At the hybrid DFT (HSE06) level, C22H13BrO3 (#2) shows a theoretical band gap of 2.46 eV. According to hybrid DFT (HSE06), Fe2SiO4 (R-3) has a theoretical band gap of 3.11 eV. At the hybrid DFT (HSE06) level, Li2VHO2 (P-3m1) shows a theoretical band gap of 2.52 eV. According to r²SCAN+rVV10, HfSc3Rb3S8 (#166) has a theoretical band gap of 1.86 eV. According to DFT (r2SCAN), Ir3S4 (C2/m) has a theoretical band gap of 0.00 eV. According to DFT (r2SCAN), Al6Ga3Zn2 (#166) has a theoretical band gap of 0.00 eV. At the hybrid DFT (HSE06) level, (C4H6O2N2)(C4H4O4) (#2) shows a theoretical band gap of 3.96 eV. At the GW (G0W0@r²SCAN) level, bixbyite lutetium(III) oxide shows a theoretical band gap of 5.90 eV. Experiment gives it a band gap of 5.5 eV (optical edge). According to DFT (r2SCAN), Pa2H2SeS (#164) has a theoretical band gap of 0.00 eV. At the hybrid DFT (HSE06) level, FrSrSb (P4/nmm) shows a theoretical band gap of 1.64 eV. According to hybrid DFT (HSE06), BaTlInAs2 (C2/m) has a theoretical band gap of 0.33 eV. At the hybrid DFT (HSE06) level, InPt4P (#123) shows a theoretical band gap of 0.00 eV. According to GW (G0W0@r²SCAN), Hg2MgSe3 (#44) has a theoretical band gap of 1.09 eV. According to DFT (r2SCAN), RuMn2As (#216) has a theoretical band gap of 0.00 eV. According to hybrid DFT (HSE06), HgMg2Cs3Cl9 (#164) has a theoretical band gap of 3.39 eV. At the hybrid DFT (HSE06) level, RbUB2O6 (#148) shows a theoretical band gap of 4.03 eV. According to hybrid DFT (HSE06), Li2RbP (#59) has a theoretical band gap of 1.51 eV. At the hybrid DFT (HSE06) level, NH5FeP3O10 (C2/c) shows a theoretical band gap of 4.18 eV. According to hybrid DFT (HSE06), Cu2Rb2SeS (#38) has a theoretical band gap of 2.63 eV. According to DFT (r2SCAN), TaRb2Po3O12 (#166) has a theoretical band gap of 0.00 eV. According to DFT (r2SCAN), CoRh6Pd (C2/m) has a theoretical band gap of 0.00 eV. According to hybrid DFT (HSE06), CdHgRb2F6 (#225) has a theoretical band gap of 3.60 eV. At the hybrid DFT (HSE06) level, TcAgLi2Cl8 (#12) shows a theoretical band gap of 1.36 eV. According to hybrid DFT (HSE06), C7H12ClNO3S (#2) has a theoretical band gap of 4.21 eV. At the hybrid DFT (HSE06) level, C24H16N8O12 (#2) shows a theoretical band gap of 3.03 eV. According to hybrid DFT (HSE06), Rh2Ni2Ca3As4 (#164) has a theoretical band gap of 0.00 eV. At the hybrid DFT (HSE06) level, CsTmP4O12·6H2O (#15) (remark: 4f levels left out) shows a theoretical band gap of 7.44 eV. At the hybrid DFT (HSE06) level, CH2N4O (#92) shows a theoretical band gap of 5.94 eV. At the hybrid DFT (HSE06) level, C13H11BF2N2O (#2) shows a theoretical band gap of 3.39 eV. According to hybrid DFT (HSE06), KSnAs (P63mc) has a theoretical band gap of 0.92 eV. Experimentally, it has a band gap of 0.65 eV (powder, diffuse reflectance). At the r²SCAN+rVV10 level, C13H9ClN4OS (#2) shows a theoretical band gap of 2.72 eV. According to hybrid DFT (HSE06), C8H5NO8U (C2/c) has a theoretical band gap of 4.24 eV.